{"formula": "LaNi", "sg": "Cmcm, No. 63", "lab value": "a = 3.907, b = 10.81, c = 4.396 Å (on the paper's own axes)", "xc": "AM05", "lattice parameter a [Å]": 3.782, "b-axis length [Å]": 10.678, "c lattice constant [Å]": 4.306}
{"formula": "Zr5Ge3", "sg": "P63/mcm", "xc": "rVV10", "heat of formation [eV/atom]": -0.73}
{"formula": "KF", "sg": "Fm-3m, No. 225", "lab value": "highest zone-centre phonon = 185.8 cm⁻¹", "xc": "r2SCAN+D3", "remark": "without LO-TO splitting", "maximum zone-center phonon frequency (no LO-TO splitting) [1/cm]": 203}
{"formula": "cubic PbF2", "lab value": "zone-centre TO phonon = 102 cm⁻¹ (fluorite, 298 K)", "xc": "optB88-vdW", "transverse optical phonon frequency at the Γ point [1/cm]": 115}
{"formula": "cubic perovskite RbCoF3", "xc": "LAK", "average volume per atom [Å3/atom]": 14.1}
{"formula": "altaite (PbTe)", "lab value": "bulk modulus = 40.85 GPa (rock salt, single crystal, from stiffness constants)", "xc": "RPBE", "bulk modulus K [GPa]": 34}
{"formula": "zircon-type LuPO4", "sg": "I4_1/amd, No. 141", "lab value": "volume = 11.45 Å³/atom (diffraction)", "xc": "optB88-vdW", "average volume per atom [Å3/atom]": 11.7}
{"formula": "ceria (CeO2)", "lab value": "highest zone-centre phonon = 462 cm⁻¹ (cubic fluorite, powder, Raman spectroscopy)", "xc": "PET-OMat, harmonic, on a structure that the potential relaxed and DFT didn't", "remark": "without LO-TO splitting", "maximum zone-center phonon frequency (no LO-TO splitting) [1/cm]": 417}
{"formula": "xenotime YbPO4", "xc": "AM05", "magnetic moment per atom [μB/atom]": 0.17}
{"formula": "hexagonal Laves phase ZrAl2", "lab value": "formation enthalpy = -168.9 kJ/mol (C14 Laves, MgZn2 type (hP12), 298 K, solution calorimetry in liquid Al)", "xc": "DFT-PBEsol", "heat of formation [eV/atom]": -0.55}
{"formula": "GaAs", "lab value": "C44 = 59.4 GPa (zinc blende, 300 K)", "xc": "optB88-vdW", "elastic stiffness c33 [GPa]": 98.6, "elastic stiffness c44 [GPa]": 51.2, "elastic stiffness c66 [GPa]": 51.2}
{"formula": "Mg7Si4O14(OH)2", "sg": "C2, No. 5", "xc": "vdW-DF2", "heat of formation [eV/atom]": -2.85}
{"formula": "EuTiO3", "sg": "Pm-3m", "lab value": "volume = 11.91 Å³/atom (diffraction)", "xc": "HSE06+D3", "average volume per atom [Å3/atom]": 11.5}
{"formula": "corundum-type Co4Nb2O9", "xc": "DFT-PBEsol", "remark": "in its own antiferromagnetic order", "magnetic moment per atom [μB/atom]": 0.00}
{"formula": "Pb2VO2(SeO3)2Cl", "sg": "P2_1, No. 4", "lab value": "a = 8.333, b = 5.317, c = 10.71 Å (single crystal, 293 K, single-crystal X-ray diffraction, on the paper's own axes)", "xc": "DFT-r2SCAN", "b-axis length [Å]": 5.299, "c lattice constant [Å]": 10.770, "beta [deg]": 112.07}
{"formula": "β-brass (CuZn)", "lab value": "a = 2.94 Å (β', B2, phase below 450 °C)", "xc": "DFT-PBE", "lattice parameter a [Å]": 2.964}